TaFe6Si6 [P6/mmm, #191]
functional: PW91
remark: not the ground state
DOS near E_F (about ±0.4 eV): 0.841 states/eV per atom
spin polarization near the Fermi level: -42.23 %
largest atomic spin magnetic moment: 1.287 μB

W4SSe7 [Cm, #8], [100] axis strained uniaxially by +3%
functional: LDA
calculated E_gap: 0.9 eV

GeSiO4 [Ima2, #46], in the SnSiO4 lattice
functional: PBE
mean nearest-neighbour distance: 1.715 Å
average of the 4 shortest interatomic distances from the Ge site: 1.798 Å

K5NaS3 [P-62m, #189]
functional: r²SCAN
ΔE_f: -1.1 eV per atom

Hf2TiNiSi8 [Pm, #6], (001)-plane biaxial strain: +4.5%
functional: PBEsol
maximum distance from Ni to its first-shell neighbors: 2.477 Å
ε_zz (z normal to the (001) plane): -4.691 %

Ga4TeSe2S [P3m1]
functional: PET-OMat-S+D3(BJ) (machine-learned potential)
ΔE_f: -0.5 eV per atom

Ta2W2GeSi7 [Imm2]
functional: LDA
calculated E_gap: 0.0 eV

MgCd5Se3Te3 [P3m1, #156]
functional: r²SCAN+SOC
ΔE_f: -0.7 eV per atom

2H-WS2 [P63/mmc, #194], (0001)-plane biaxial strain: +3%
functional: GFN1-xTB (tight binding)
volume: 18 A^3/atom
lab value: unstrained WS2 (P63/mmc): volume 17.68 Å³/atom (diffraction)

Mn6SnGe [P4/mmm, #123], [100] axis strained uniaxially by +1%
functional: PBE
remark: not the ground state
volume: 13 A^3/atom

Sr2AlTaO6 [P4/mmm, #123], at 4 gigapascals
functional: r²SCAN
calculated E_gap: 1.4 eV

Al6P5As [P3m1], on the lattice of Ga6P5As
functional: PBEsol
static dielectric constant ε_0: 11

Hg2SSe [R-3m, #166]
functional: PET-MAD-S 1.6 (machine-learned potential)
bulk elastic modulus: 65 GPa

InAlO3 [Pm-3m, #221], at 8 gigapascals
functional: PBEsol
DOS near E_F (about ±0.2 eV): 0.235 states/eV per atom

W3MoSSe7 [P3m1], +2% biaxial strain in the (0001) plane
functional: r²SCAN+rVV10
hole conductivity effective mass (directional harmonic mean): 0.820 m₀

TaWS4 [P-6m2, #187], (0001)-plane biaxial strain: +2%
functional: rev-vdW-DF2
DOS near E_F (about ±0.2 eV): 0.406 states/eV per atom
strain energy per atom: 12.79 meV/atom
half-trace of the in-plane stress tensor (compression negative): 5.254 GPa